Calculated properties

HSE06@PBE predicts that the (001) surface plane of alpha-PbO2-type SnO₂ (space group Pbcn, no. 60) (7.9 Å thick) has a computed energy gap of 2.11 eV. Experimentally, SnO2 (Pbcn) has a band gap of 3.74 eV (film, optical transmission).